First-principles data

monoclinic BaAlCl5 in C2/c, No. 15 by HSE06 => theoretical Eg^dir 6.06 eV, theoretical band gap with SOC 6.04 eV
hexagonal NaSrP in P-62m, No. 189 by HSE06 => theoretical Eg^dir 2.04 eV, theoretical band gap with SOC 2.04 eV
rhombohedral Cs3La3CeS8 in R-3m, No. 166 by r2SCAN+rVV10 => theoretical Eg^dir 1.50 eV
tetragonal cerium oxytelluride (Ce2O2Te) in I4/mmm, No. 139 by HSE06 => theoretical Eg^dir 2.70 eV [experiment: optical gap = 2.1 eV (roughly, at an unstated temperature, from a diffuse-reflectance Tauc plot, on a powder)]
monoclinic BaHfSi2O7 in C2, No. 5 by r2SCAN => theoretical Eg^dir 5.63 eV, theoretical band gap with SOC 5.44 eV
monoclinic lanthanum tantalate (LaTaO4) in P2_1/c, No. 14 by HSE06 => theoretical Eg^dir 4.32 eV, theoretical band gap with SOC 4.27 eV, theoretical Eg^dir (with SOC) 4.31 eV
monoclinic Ac2MgHfS6 in P2_1/c, No. 14 by r2SCAN => theoretical Eg^dir 2.59 eV, theoretical band gap with SOC 2.43 eV
monoclinic C15H10F2N2O5 in Pc, No. 7 by HSE06 => theoretical Eg^dir 2.99 eV, theoretical band gap with SOC 2.99 eV